GGA-PBEsol gives Cd2InSbO6 (R3) (+1.5% uniaxial strain along [0001]) a calculated band gap of 0.62 eV. HSE06 hybrid DFT predicts that SrTiAs2O8 (C2/c) has a calculated band gap of 4.34 eV. rVV10 gives C<sub>18</sub>H<sub>12</sub> (C2/c) (1 GPa) a calculated band gap of 2.18 eV. In experiments on C18H12 (C2/c) at ambient pressure, the optical gap is 3.3 eV (20 K, transmission EELS). HSE06 hybrid DFT predicts that Mg<sub>3</sub>Se<sub>2</sub>Sn<sub>3</sub>Te<sub>4</sub> (C2/m) has a calculated band gap of 0.22 eV. HSE06 hybrid DFT gives Hf<sub>3</sub>Ir<sub>6</sub>LuY<sub>2</sub> (Immm) a calculated band gap of 0.00 eV. r2SCAN meta-GGA predicts that KLiO<sub>4</sub>Zn<sub>3</sub> (Cm) has a calculated band gap of 2.16 eV. WC predicts that CdHgSeTe (R3m) (at the lattice parameters of HgMgSeTe) has a calculated band gap of 0.00 eV. HSE06 hybrid DFT gives B<sub>4</sub>NbZr<sub>2</sub> (Immm) a calculated band gap of 0.00 eV. HISS+SOC gives BePb3Te3S (R3m) a calculated band gap of 1.02 eV. r2SCAN meta-GGA gives FeRuZn<sub>6</sub> (Cmcm) ([010], [001] shear strain component = +1.5%) a calculated band gap of 0.00 eV. GGA-PBEsol predicts that O<sub>3</sub>Sb<sub>2</sub> (P6<sub>3</sub>mc) (12 GPa) has a calculated band gap of 0.62 eV. Experimentally, O3Sb2 (phase not stated) at ambient pressure has a band gap of 4.2 eV. HSE06 hybrid DFT predicts that CGe<sub>6</sub>Si<sub>5</sub> (P3m1) (-1.5% [0001] uniaxial strain) has a calculated band gap of 0.00 eV. DFT-LDA gives C<sub>18</sub>H<sub>12</sub>F<sub>4</sub> (P-1) a calculated band gap of 1.41 eV. vdW-DF predicts that LaScAl2O6 (Imm2) (+1.6% biaxial strain in the (001) plane) has a calculated band gap of 3.75 eV. SCAN0 gives AlCu<sub>2</sub>InS<sub>2</sub>Se<sub>2</sub> (P1) a calculated band gap of 2.65 eV. HSE06 hybrid DFT predicts that Al<sub>5</sub>Cu<sub>3</sub>Pt<sub>2</sub> (P4/mmm) (+1.2% [110] uniaxial strain) has a calculated band gap of 0.00 eV. SCAN gives TaNbC2 (P-6m2) (at 20 GPa) a calculated band gap of 0.00 eV. HSE06 hybrid DFT gives Ag<sub>2</sub>Li<sub>7</sub>Mg<sub>5</sub>Ni<sub>4</sub> (Cm) ((001) plane strained biaxially by -0.5%) a calculated band gap of 0.00 eV. PBEsol0 predicts that CuAlW2O8 (P-3m1) has a calculated band gap of 4.58 eV. TPSSh predicts that Al<sub>2</sub>As<sub>3</sub>Ga (P3m1) has a calculated band gap of 1.88 eV. HSE06 hybrid DFT predicts that Cl<sub>2</sub>HgPb<sub>2</sub>S<sub>2</sub> (C2/m) has a calculated band gap of 3.06 eV. HSE06 hybrid DFT predicts that Al<sub>2</sub>WZn (I-4m2) has a calculated band gap of 0.00 eV. vdW-DF-cx gives BiOPSr<sub>4</sub> (I4mm) a calculated band gap of 1.15 eV. mBEEF predicts that Ga<sub>2</sub>Mo<sub>3</sub>Ru<sub>3</sub> (R3m) ((0001) plane strained biaxially by +3%) has a calculated band gap of 0.00 eV. HSEsol gives HfNbGaC (P-6m2) a calculated band gap of 0.00 eV. PBEsol+SOC gives PbReF6 (R-3m) a calculated band gap of 0.92 eV. HSE06 hybrid DFT predicts that La2Hf2O7 (P21) (on the lattice of La2Ti2O7) has a calculated band gap of 5.63 eV. When La2Hf2O7 (Fd-3m) is measured, the band gap is 5.6 eV (film, photoconductivity). r2SCAN meta-GGA gives half-Heusler GePtTi ([001], [110] shear strain component = +2.4%) a calculated band gap of 1.00 eV. GGA-PBEsol gives Ge<sub>2</sub>Nb<sub>3</sub>Pt<sub>3</sub>Si (P-62m) a calculated band gap of 0.00 eV. GGA-PBEsol predicts that Au<sub>5</sub>Cr (Cmmm) (-3.6% [010] uniaxial strain) has a calculated band gap of 0.00 eV. GGA-PBEsol predicts that TiZrN2 (C2/m) (+1.6% uniaxial strain along [010], other dimensions held) has a calculated band gap of 0.00 eV. HSE06 hybrid DFT predicts that AgCuAl2S4 (I-42m) (+1.5% biaxial strain in the (001) plane, other dimensions held) has a calculated band gap of 2.48 eV.